[HLE17] cubic Cs₂AuRhF₆ in Fm3̄m, on the lattice of Cs2AgRhF6: calculated lowest direct bandgap = 1.731 eV
[PBEsol+SOC] orthorhombic LiCoCl₃ in Cmc2₁, spins ferromagnetic: largest on-site spin moment = 2.421 Bohr magnetons, maximum absolute site-resolved orbital moment m_orb = 0.176 Bohr magnetons
[DFT (LDA)] monoclinic cobalt metaborate in C2/c, spins parallel: volume = 7.4 Å³/atom
[DFT-r2SCAN] Hf4Co2NiPt in Pm, at 5 GPa: lattice constant a = 5.149 angstrom, lattice parameter b = 4.090 angstrom, c-axis length = 6.396 angstrom, density = 14.12 g/cm^3, ⟨d_NN⟩ = 2.613 angstrom, min. Ni–1NN distance = 2.635 angstrom
[DFT-HSE06] Ag2HgPbS2Te2 in C2, -1% uniaxial strain along [010] (remark: doubtful): calculated lowest direct bandgap = 0.237 eV
[HLE16] rhombohedral ordered Mg₀.₅Zn₀.₅S₀.₇₅Te₀.₂₅ in R3m: average electron effective mass = 0.31 m_e
[DFT-r2SCAN] half-Heusler LuNiSb: Hill-averaged Poisson ratio = 0.233, v_L (polycrystal) = 4.503 km/s, S-wave velocity of the polycrystalline material = 2.658 km/s, Debye temperature (elastic) = 322.1 K [experiment: longitudinal speed of sound = 4.5 km/s (polycrystal, 295 K, ultrasonic pulse measurement), transverse speed of sound = 2.585 km/s (polycrystal, 295 K, ultrasonic pulse measurement)]
[r2SCAN+rVV10] monoclinic InB₃P₃As in Cm, at 2 GPa: density of electronic states g(E) within roughly 0.2 eV on either side of the Fermi level = 0.032 states/eV per atom
[r2SCAN+rVV10] tetragonal Ni₅AgSe in P4/mmm: volume = 12.5 Å³/atom
[HISS] LaHgPb in P63mc: calculated band gap = 0.00 eV
[PET-OMAD-S (machine-learned potential)] tetragonal Cu₅Zn₄Al in P4/mmm: ΔE_f = -0.13 eV atom⁻¹
[TPSS] orthorhombic BAlN₂ in Pca2₁, -3% biaxial strain in the (001) plane: average electron effective mass = 0.51 m_e